Crystal & Symmetry & System & measured & Theory & Remark & Result \\
\hline
RbKSn$_2$Sb$_2$ & P4mm, No. 99 & - & - & DFT (r2SCAN) & - & calculated band gap 0.00 eV \\
La$_3$Ga$_2$ & I4/mmm, No. 139 & - & - & r2SCAN+SOC & - & density of states within about 0.2 eV of the Fermi level 1.081 states/eV per atom \\
HfNbMo$_6$ & P4/mmm, No. 123 & - & - & rev-vdW-DF2 & - & density of states within about 0.2 eV of the Fermi level 0.612 states/eV per atom \\
Ga2Te2BrI & Cm & - & - & PET-OMat-S+D3(BJ) (machine-learned potential) & without LO-TO splitting & top optical phonon 272 cm-1 \\
AuGaTe$_2$ & I-42d, No. 122 & - & - & PET-OMat-S+D3(BJ) (machine-learned potential) & - & volume 29.9 Å³/atom \\
LiScAuGa & F-43m, No. 216 & in the unit cell of LiScAuAl & - & SCAN0 & - & calculated smallest direct gap 2.284 eV \\
Zr3PbO8 & C222 & - & - & DFT (PBEsol) & - & volume 14.7 Å³/atom \\
Ta$_2$W$_7$ & P-3m1, No. 164 & - & - & EAM (force field) & - & elastic constant C44 128.8 GPa; Poisson's ratio (Hill average) 0.295; longitudinal speed of sound in a polycrystal 4.956 km/s; transverse speed of sound in a polycrystal 2.674 km/s; elastic Debye temperature 351.0 K \\
Co$_3$Si$_2$ & R-3m, No. 166 & - & - & DFT (PBEsol) & - & volume 11.5 Å³/atom \\
Ga2Al3P3As2 & R3m & - & - & GFN1-xTB (tight binding) & - & shear modulus (Hill average) 34.19 GPa; Young's modulus (Hill average) 87.24 GPa; elastic constant C11 118.1 GPa; elastic constant C12 42.70 GPa; elastic constant C13 34.24 GPa; elastic constant C33 125.3 GPa \\
Ca$_4$B$_2$O$_6$BrCl & P3m1, No. 156 & - & - & DFT (r2SCAN) & - & density 3.001 g/cm³; mean distance to the nearest neighbour 1.889 Å; lattice constant a 5.118 Å; lattice constant c 9.592 Å; mean distance from the Ca site to its first shell of neighbours 2.504 Å \\
Ga$_3$AlP$_4$ & R3m, No. 160 & uniaxial [0001] strain of -1.6% & - & DFT (PBEsol) & - & energy relative to the unstrained cell 2.709 meV/atom; uniaxial stress, positive in tension -2.524 GPa \\
Hg3ZnS2Te2 & Pmm2 & +2.4% biaxial strain in the (001) plane & - & BEEF-vdW & - & energy relative to the unstrained cell 4.022 meV/atom; mean in-plane stress, positive in tension 0.885 GPa \\
CsAcF$_4$ & P4/mmm, No. 123 & - & - & PBEsol+SOC & doubtful & hole mass (harmonic mean over directions) 3.653 m_e \\
B$_5$N$_4$P & I-4, No. 82 & - & - & DFT (PBEsol) & - & elastic constant C13 152.9 GPa; elastic constant C33 623.6 GPa; elastic constant C44 339.5 GPa; Poisson's ratio (Hill average) 0.140; Vickers hardness (empirical estimate) 44.11 GPa; longitudinal speed of sound in a polycrystal 14.37 km/s \\
Lu$_3$Ni$_2$O$_6$ & I4/mmm, No. 139 & - & - & PET-OMat-S (machine-learned potential) & - & elastic constant C11 235.2 GPa; elastic constant C12 59.24 GPa; elastic constant C13 92.29 GPa; elastic constant C33 250.3 GPa; elastic constant C44 -20.53 GPa \\
YV2Ga2 & I4/mmm & at 5 GPa & - & DFT (r2SCAN) & - & change in volume -3.949 % \\
LaLuY2O6 & Pm & +1% uniaxial strain along [100] & - & hybrid DFT (HSE06) & - & calculated band gap 5.43 eV \\
TiIr$_7$ & Fm-3m, No. 225 & - & - & r2SCAN+rVV10 & - & density of states within about 0.2 eV of the Fermi level 0.583 states/eV per atom \\
HgZn$_3$SeTe$_3$ & P3m1, No. 156 & - & - & Stillinger-Weber (force field) & - & shear modulus (Hill average) 20.01 GPa; Young's modulus (Hill average) 53.47 GPa; elastic constant C11 77.30 GPa; elastic constant C12 40.73 GPa; elastic constant C13 40.23 GPa; elastic constant C33 93.60 GPa \\
Ag$_2$ZnSiTe$_4$ & I-4, No. 82 & - & - & MS0 & - & mean electron mass 0.10 m_e \\
KNbO$_3$ & P4mm, No. 99 & -4.5% [001] uniaxial strain, lateral dimensions fixed & - & hybrid DFT (HSE06) & doubtful: two programs disagree under PBEsol & mean distance to the nearest neighbour 2.141 Å; shortest distance from O to its first shell of neighbours 1.976 Å \\
Ba$_2$MnTeO$_6$ & Fm-3m, No. 225 & -1.5% biaxial strain parallel to (001) & unstrained Ba2MnTeO6 (Fm-3m): volume 13.84 Å³/atom (100 K, diffraction) & MACE-MPA-0 (machine-learned potential) & not the ground state & volume 14.3 Å³/atom \\
YAl3 & R-3m & - & - & DFT (r2SCAN) & - & bulk modulus 83 GPa \\
Ti$_2$NbW$_3$N$_6$ & R3, No. 146 & - & - & PET-OMat-S (machine-learned potential) & - & bulk modulus 325 GPa \\
PbMg$_4$TeS$_2$Se$_2$ & Cm, No. 8 & - & - & DFT (PBEsol) & - & mean electron mass 0.44 m_e \\
Ir3ZnGa2 & P4/mmm & - & - & MACE-MPA-0 (machine-learned potential) & without LO-TO splitting & top optical phonon 219 cm-1 \\
MgZn$_4$SSe$_4$ & R3m, No. 160 & under 1.5 GPa & - & DFT (r2SCAN) & - & static permittivity 8.6 \\
GaAl$_3$N$_3$Sb & Cm, No. 8 & - & - & HSE12 & doubtful & density of states within about 0.2 eV of the Fermi level 0.137 states/eV per atom \\
LiCu$_2$Si & Fm-3m, No. 225 & under 15 GPa & - & DFT (PBEsol) & without LO-TO splitting & top optical phonon 512 cm-1 \\
Pd2SiGe2 & Cm & - & - & PET-OMat-S (machine-learned potential) & without LO-TO splitting & top optical phonon 353 cm-1 \\
4H-Ge & - & +1.2% biaxial strain parallel to (11-20) & - & GFN1-xTB (tight binding) & - & lowest optical phonon at the zone centre (negative if imaginary) 41.98 cm⁻¹ \\